Calculations on FrHPo (Amm2) with HSE06 yield an atomic volume of 39.2 Å3/atom.
Calculations on ZrFeH (Pmma) with r2SCAN (remark: doubtful: the cells may be in different spin or electronic states, so their differences needn't come from the stated change) yield an atomic volume of 11.7 Å3/atom.
With MACE-MPA-0 (machine-learned potential), we obtain for pyrite-type ruthenium disulphide (#205) an atomic volume of 15.3 Å3/atom. In experiments on it, the volume is 14.72 Å³/atom (diffraction).
With PBEsol, we obtain for cubic AlCuFeTi (#216) an atomic volume of 12.6 Å3/atom.
Calculations on RbKCl2 (Fm-3m) with r2SCAN yield an atomic volume of 28.7 Å3/atom.
Calculations on tetragonal CoLa2NNi (#123) with r2SCAN yield an atomic volume of 19.0 Å3/atom.
Calculations on orthorhombic Ca4CuNi (#31) with PET-OMat-S (machine-learned potential) yield an atomic volume of 29.2 Å3/atom.
With Stillinger-Weber (force field), we obtain for monoclinic CdSe2Te3Zn4 (#8) an atomic volume of 27.1 Å3/atom.
Calculations on tetragonal MgTe2Zn (#122) with PBEsol yield an atomic volume of 30.6 Å3/atom.
With r2SCAN+D3(BJ)-ATM, we obtain for trigonal BaSb2Zn2 (#164) an atomic volume of 28.6 Å3/atom.
With PBEsol, we obtain for tetragonal Ga4MnRu5 (#123) an atomic volume of 13.2 Å3/atom.
Calculations on Nb3C2 (R-3c) with PET-OMat-S (machine-learned potential) yield an atomic volume of 13.2 Å3/atom.